Computed values

Crystal; Symmetry; System; Theory; Remark; Result; observed
SrHg2Ge2; I4/mmm; -; HSE06 hybrid DFT; -; atomic volume 25 Å3/atom; -
Ca2Co4B4ON; Cmmm; +2.4% uniaxial strain along [100]; r2SCAN meta-GGA; -; "average DOS within approximately ±0.4 eV of the Fermi level 0.515 states/eV per atom; strain energy 5.563 meV per atom; tension-positive uniaxial stress 6.972 GPa"; -
Ti2V3S4Se6; P3m1; -; r²SCAN+rVV10; -; bulk elastic modulus 39 GPa; -
BeCd3Se2Te2; Fmm2; -; GGA-PBEsol; -; electron effective mass m* 0.10 m0; -
NaCaSeCl; R3m; -; DD-r²SCANH; -; calculated band gap 4.8 eV; -
TiAg3; P63/mmc; -1% equibiaxial strain in (0001); EAM (force field); -; lowest optical phonon frequency at Γ (imaginary shown as negative) 71.77 cm-1; -
MgBeGe2P4; I-4; -; r2SCAN meta-GGA; doubtful; electron effective mass m* 0.50 m0; -
rhombohedral potassium niobate; -; +0.5% equibiaxial strain in (10-10); r2SCAN meta-GGA; without LO-TO splitting; highest Γ-point phonon frequency 599 cm-1; unstrained KNbO3 (R3m): highest zone-centre phonon 600 cm⁻¹ (A1(TO) frequency)
AgCu2AuSn2; I4mm; shear strain of +3.6% between the [110] and [001] directions; GGA-PBEsol; without LO-TO splitting; highest Γ-point phonon frequency 185 cm-1; -
Sc5GaN6; P2/m; -; GGA-PBEsol; -; lowest optical phonon frequency at Γ (imaginary shown as negative) 98.92 cm-1; -
Pb3ZnS3Te; R3m; -; BLYP; doubtful: it relaxed to a cell whose proportions differ from the given one's by over 8%; "modulus of rigidity (Hill average) 5.53 GPa; aggregate Young's modulus Y (VRH) 14.99 GPa; C11 44.40 GPa; C12 34.90 GPa; C13 11.05 GPa"; -
TiAu2; I4/mmm; -2.4% equibiaxial strain in (100); MACE-MPA-0 (machine-learned potential); -; atomic volume 17 Å3/atom; unstrained TiAu2 (I4/mmm): volume 16.74 Å³/atom (diffraction)
niobium diphosphide (NbP2); C2/m; +0.5% equibiaxial strain in (001); PET-OMat-S (machine-learned potential); -; "strain energy 0.654 meV per atom; avg. in-plane stress (+ = tension) 1.279 GPa"; -
Li3AgBr3I; Cm; -; HSE06 hybrid DFT; -; "calculated smallest direct gap 4.372 eV; modulus of rigidity (Hill average) 6.37 GPa; aggregate Young's modulus Y (VRH) 17.30 GPa; VRH Poisson's ratio 0.357; polycrystalline longitudinal sound velocity 2.806 km/s; transverse wave speed cT in a polycrystalline solid 1.322 km/s"; -
HfZrMoAu; P4mm; -; GGA-PBEsol; -; E_f -0.4 eV per atom; -
Sn2SiS2Se4; P3m1; in the unit cell of Sn2GeS2Se4; r²SCAN+D3(BJ); -; calculated smallest direct gap 1.017 eV; -
Fe3Ga; Immm; +1% strain applied along the [010] axis; HSE06 hybrid DFT; -; "average DOS within approximately ±0.2 eV of the Fermi level 0.359 states/eV per atom; near-EF spin polarization -38.18 %; largest atomic spin magnetic moment 3.138 μB; strain energy 0.309 meV per atom; tension-positive uniaxial stress 0.569 GPa"; unstrained Fe3Ga (Fm-3m): ordered moment 2.5 μB (for Fe)
PtCu4; I4/m; -; PET-OMAD-S (machine-learned potential); without LO-TO splitting; highest Γ-point phonon frequency 223 cm-1; -
Sb2BiPTe2Se4; Cm; -; r²SCAN+D3(BJ); -; atomic volume 29 Å3/atom; -
ordered ZrIn0.5Al0.5; P4/mmm; +0.5% equibiaxial strain in (100); r2SCAN meta-GGA; -; "lattice parameter c 8.749 Å; calculated density 6.504 g cm⁻³; nearest-neighbor distance averaged over all atoms 2.995 Å; smallest first-neighbour distance of zirconium 2.972 Å; longest Zr–X distance (X = first-shell neighbor) 3.202 Å; strain along the (100) plane normal -0.309 %"; -
SnGe2SiSe8; P-4; -; TASK; -; electron effective mass m* 0.76 m0; -
ordered In0.6Al0.4As0.8Sb0.2; R3m; -; PET-OMat-S (machine-learned potential); without LO-TO splitting; highest Γ-point phonon frequency 345 cm-1; -
cesium tin chloride (CsSnCl3); I4/mcm; -; GGA-PBEsol; without LO-TO splitting; highest Γ-point phonon frequency 237 cm-1; -
InGa4PAs4; R3m; at 2 GPa; HLE17; -; calculated smallest direct gap 0.375 eV; -